Calculated properties

Cs6NiCdO2 in P-6m2, -0.5% biaxial strain in the (10-10) plane by GGA-PBE → c-axis lattice parameter 7.257 angstrom, crystal density 3.751 g/cm^3, mean nearest-neighbor separation 3.117 angstrom, shortest bond length from Cs to its first coordination sphere 2.839 angstrom, first-shell Cs bond distance (max.) 2.867 angstrom, perpendicular strain ε⊥ along the (10-10) normal 0.356 %
Cu6Hg3As4S12 in R3, #146, +3% uniaxial strain along [0001], other dimensions held by GGA-PBEsol (remark: without LO-TO splitting) → highest phonon wavenumber at q = 0 (without LO–TO splitting) 359 cm^-1
WMoP2As2 in Cm, +2% uniaxial strain along [001] by vdW-DF-cx → atomic volume 16.2 Å^3/atom
β-GaAlO3, -3% biaxial strain in the (001) plane by HSE06@PBE → theoretical bandgap energy 5.43 eV; vs experiment: GaAlO3 (alloy, R-3c): band gap 6.45 eV (film, XPS energy-loss onset)
trigonal potassium hexafluorogermanate by HSE06@PBE → theoretical bandgap energy 8.46 eV
Hf2ZrGeO8 in R3m, #160 by GGA-PBE → atomic volume 10.7 Å^3/atom
YScO3 (yttrium scandate) in R-3c, #167, at 1.5 GPa by MACE-MPA-0 (machine-learned potential) → atomic volume 12.6 Å^3/atom
ordered Sc0.5In0.5N in P3m1, #156, -1.5% biaxial strain in the (0001) plane by GGA-PBE → total energy per atom referenced to zero strain 4.661 meV atom⁻¹, direction-averaged in-plane stress σip (positive for tension) -3.277 GPa
Co (cobalt) in Fm-3m, #225, +1% uniaxial strain along [111] by DFT-LDA → atomic volume 10.1 Å^3/atom; vs experiment: unstrained Co (Fm-3m): volume 11.13 Å³/atom (diffraction)
ordered CdSe0.25Te0.75 in P3m1, #156, -1% biaxial strain in the (0001) plane by bond-order (force field) → atomic volume 31.9 Å^3/atom
InScO3 (indium scandium oxide) in P63/mmc, #194 by GGA-PBE → static dielectric constant ε0 16.8
K3TaO8 in I-42m, +1.5% biaxial strain in the (001) plane by WC → electron band mass 1.49 mₑ